Measurements on CoSi2 (Fm-3m) at ambient pressure find a volume of 12.87 Å³/atom (diffraction).
Task: estimate the r²SCAN result for CaF2-type CoSi$_2$ (pressurized to 6 GPa).
Answer: volume 12.2 Å³/atom

In the lab, unstrained Al4SrO7 (C2/c) shows a volume of 13.03 Å³/atom (diffraction).
Q: What does CHGNet 0.3.0 (machine-learned potential) give for Al$_4$SrO$_7$ [C2/c] (under uniaxial strain of -2.4% in the [100] direction)?
A: The volume is 13.3 Å³/atom.

When HfSiO4 (I41/amd) is measured, the volume is 10.73 Å³/atom (diffraction).
Task: estimate the GGA-PBEsol result for HfSiO$_4$ [P$\bar{4}$2$_1$m].
Answer: volume 10.1 Å³/atom

Task: estimate the GGA-PBEsol result for CoCuCs$_2$F$_6$ [Fm$\bar{3}$m].
Answer: volume 14.7 Å³/atom

Q: What does r²SCAN give for Si5Ge11 [P3m1]?
A: The volume is 21.8 Å³/atom.

In the lab, MnGeO3 (Pbca) at ambient pressure shows a volume of 12.07 Å³/atom (diffraction).
Q: What does GGA-PBEsol give for ilmenite-type MnGeO3 [R-3] (at 10 GPa)?
A: The volume is 9.9 Å³/atom.

Q: What does DFT-LDA give for Ba2OS [R-3m] (-1% biaxial strain in the (0001) plane)?
A: The volume is 24.8 Å³/atom.

Task: estimate the GGA-PBE result for rock-salt HfC [Fm$\bar{3}$m] (biaxial ε$_∥$ = -3%, (110) plane).
Answer: volume 12.1 Å³/atom

Task: estimate the MACE-MPA-0 (machine-learned potential) result for In$_4$ZnMgO$_8$ [F$\bar{4}$3m].
Answer: volume 13.2 Å³/atom

Task: estimate the GGA-PBEsol result for WTiO$_5$ [Pmn2$_1$].
Answer: volume 13.1 Å³/atom

Q: What does GGA-PBE give for Ti2Mo2C3 [R3m] (+1% biaxial strain in the (0001) plane)?
A: The volume is 11.7 Å³/atom.

Experiment gives unstrained ReO3 (Pm-3m) a volume of 13.02 Å³/atom (diffraction).
Task: estimate the r²SCAN result for ReO$_3$ [P6$_3$22] (biaxial ε$_∥$ = +3%, (0001) plane).
Answer: volume 11.7 Å³/atom

Task: estimate the optB88-vdW result for W$_4$S$_5$Se$_3$ [Pm].
Answer: volume 19.6 Å³/atom

Q: What does MACE-MPA-0 (machine-learned potential) give for ZnCdSn2O6 [R3]?
A: The volume is 12.7 Å³/atom.

Task: estimate the MACE-MPA-0 (machine-learned potential) result for Zn$_2$RuSc [Fm$\bar{3}$m].
Answer: volume 15.4 Å³/atom

Q: What does CHGNet 0.3.0 (machine-learned potential) give for TiHfPb$_2$O$_6$ [I4mm] (pressurized to 7.5 GPa)?
A: The volume is 13.0 Å³/atom.

Measurements on unstrained Ti2N (P42/mnm) find a volume of 12.37 Å³/atom (diffraction).
Q: What does GFN1-xTB (tight binding) give for ε-Ti2N [P42/mnm] (-0.5% biaxial strain in the (001) plane)?
A: The volume is 12.3 Å³/atom.

Q: What does GGA-PBEsol give for AgAuCu2In8 [P422]?
A: The volume is 20.5 Å³/atom.

Task: estimate the r²SCAN+rVV10 result for Ge$_2$Sb$_4$Se$_3$Te$_5$ [R3m].
Answer: volume 28.0 Å³/atom

Q: What does EAM (force field) give for Mo$_7$W [P2/m] (biaxial ε$_∥$ = -0.8%, (100) plane)?
A: The volume is 15.6 Å³/atom.

Task: estimate the DFT-LDA result for Ge$_2$ZrSnO$_6$ [R3m].
Answer: volume 13.5 Å³/atom

Measurements on Ga2O3 (C2/m) find a volume of 10.44 Å³/atom (273 K, diffraction).
Task: estimate the PET-OMAD-S (machine-learned potential) result for Ga$_2$O$_3$ [C2/c].
Answer: volume 13.0 Å³/atom

Q: What does PET-OMAD-S (machine-learned potential) give for Cd3 S1 Se1 Te1 [Imm2]?
A: The volume is 28.8 Å³/atom.

Q: What does PBE+D3(BJ) give for AlB$_2$N$_2$P [P$\bar{6}$m2]?
A: The volume is 12.9 Å³/atom.